First-principles data

When Cu$_2$CaSi$_2$ (space group I4/mmm) is calculated with PBEsol (remark: without LO-TO splitting), the highest optical phonon frequency at Γ is 406 1/cm.
When HfSiO$_4$ (hafnium silicate) (space group R$\bar{3}$m) (+1.5% biaxial strain in the (0001) plane) is calculated with r2SCAN, the conduction-band effective mass is 0.65 mₑ.
We ran PBEsol on a sheet of GeBiInTe$_4$ and found that its average distance from each atom to its closest neighbor is 2.929 angstrom, its height difference Δz between the highest and lowest atoms is 10.74 angstrom, its cell length a is 4.229 angstrom and its mean distance between the indium site and the 6 closest atoms is 2.985 angstrom.
When B1 lead telluride (+2.4% uniaxial strain along [001], other dimensions held) is calculated with PBEsol (remark: doubtful), the orientationally averaged electronic relative permittivity ε$_r$,∞ is 30.04 and the isotropically averaged refractive index n(λ → ∞) is 5.481. Experimentally, unstrained PbTe (Fm-3m) has a refractive index of 5.5 (infrared, over 3.5-40 um). Experimentally, unstrained PbTe (NaCl type, Fm-3m) has an electronic permittivity of 32.8 (300 K).
We ran PBE on Co$_3$PtGeSi$_3$ (space group Pm) (-1.2% biaxial strain in the (001) plane) and found that its Fermi-level density of states is 0.285 states/eV per atom, its strain energy is 3.574 meV atom⁻¹ and its average in-plane stress (tensile positive) is -3.791 GPa.
We ran GLLB-SC on GaIn$_3$P$_4$ (space group P$\bar{4}$3m) and found that its conduction-band effective mass is 0.10 mₑ.
We ran r²SCAN+rVV10 on NbTa$_2$CN$_2$ (space group Amm2) (remark: doubtful: it includes the strain energy of another functional's geometry) and found that its enthalpy of formation is -1.06 eV/atom.
We ran PBE+D3(BJ) on MoSTe (space group P63mc) and found that its computed minimum direct band gap is 1.298 eV.
When Al$_4$P$_3$As (space group I$\bar{4}$2m) is calculated with LDA, the bulk modulus is 85 GPa.
We ran CHGNet 0.3.0+D3(BJ) (machine-learned potential) on NaFeO$_2$ (sodium ferrite) (space group C2/m) (+1% biaxial strain in the (001) plane) (remark: doubtful) and found that its volume per atom is 10.7 Å^3/atom. In experiments on unstrained NaFeO2 (Pna21), the volume is 13.60 Å³/atom (diffraction).
We ran rev-vdW-DF2 on VReS2Te2 (space group P-6m2) (at 1 GPa) and found that its net magnetic moment μ is 0.14 μ_B/atom.
We ran MACE-MPA-0+D3(BJ) (machine-learned potential) on AlGaCu$_2$O$_4$ (space group P$\bar{3}$m1) (-3% biaxial strain in the (0001) plane) and found that its strain energy is 19.62 meV atom⁻¹ and its average in-plane stress (tensile positive) is -10.72 GPa.
We ran PET-OMat-S+D3(BJ) (machine-learned potential) on Ba2ZrTiO6 (space group P4/mmm) (+2% biaxial strain in the (110) plane) and found that its volume per atom is 14.3 Å^3/atom.
We ran PBEsol on Al8P7As (space group Cm) (-1% biaxial strain in the (010) plane) and found that its volume per atom is 21.1 Å^3/atom.
We ran HSE06@PBE on Ca3AsPO8 (space group R3m) (+3% uniaxial strain along [11-20], other dimensions held) and found that its computed minimum direct band gap is 6.218 eV.
When ZrTiO4 (space group I-4m2) (+1.5% uniaxial strain along [001]) is calculated with PBE, the cell length a is 3.900 angstrom, the c-axis lattice parameter is 10.42 angstrom, the density ρ is 4.256 g cm⁻³, the average distance from each atom to its closest neighbor is 2.003 angstrom, the minimum distance from Ti to its nearest neighbors is 1.991 angstrom and the maximum first-shell bond length around titanium is 2.000 angstrom. In the lab, unstrained ZrTiO4 (orthorhombic, Pbcn) shows a density of 5.15 g/cm³ (theoretical density from unit cell).
We ran RPBE on SnHfSr$_2$O$_6$ (space group P4/mmm) (started as P4mm) (remark: doubtful: it includes the strain energy of another functional's geometry) and found that its enthalpy of formation is -2.53 eV/atom.
We ran PBE on Sn2CSe6 (space group C222) and found that its cell length a is 6.601 angstrom, its cell length b is 13.08 angstrom, its c-axis lattice parameter is 7.314 angstrom, its density ρ is 3.803 g cm⁻³, its average distance from each atom to its closest neighbor is 2.270 angstrom and its minimum distance from C to its nearest neighbors is 2.010 angstrom.
We ran PBE on Ti2WMoC4 (space group C2/m) and found that its computed band-gap energy is 0.00 eV.
When YSc2In2N5 (space group Immm) (+0.8% biaxial strain in the (001) plane) is calculated with HSEsol, the computed band-gap energy is 1.92 eV.
When SnTiSr$_2$O$_6$ (space group I4/m) (+0.8% uniaxial strain along [100]) is calculated with PBEsol, the lowest zone-centre optic mode frequency (negative when imaginary) is -57.10 1/cm.
We ran HSE06 on a sheet of GaTeCl and found that its computed minimum direct band gap is 3.400 eV.
We ran MACE-MPA-0 (machine-learned potential) on IrPt$_5$Co$_2$Si$_8$ (space group Cm) and found that its Voigt–Reuss–Hill shear modulus is 82.27 GPa, its Hill Young's modulus E$_H$ is 216.8 GPa, its Poisson's ratio ν$_H$ in the Hill approximation is 0.317, its polycrystalline longitudinal sound velocity is 5.298 km s⁻¹, its transverse sound velocity v$_t$ of the polycrystalline aggregate is 2.740 km s⁻¹ and its Debye temperature derived from elastic moduli is 376.2 K.
We ran r2SCAN on FeTe (iron telluride) (space group Cmcm) (remark: not the ground state) and found that its density of electronic states g(E) within roughly 0.4 eV on either side of the Fermi level is 0.749 states/eV per atom and its highest spin magnetic moment among all atomic sites is 2.391 Bohr magnetons. Measurements on FeTe (P4/nmm) find an ordered moment of 2.3 μB (for Fe, approximate).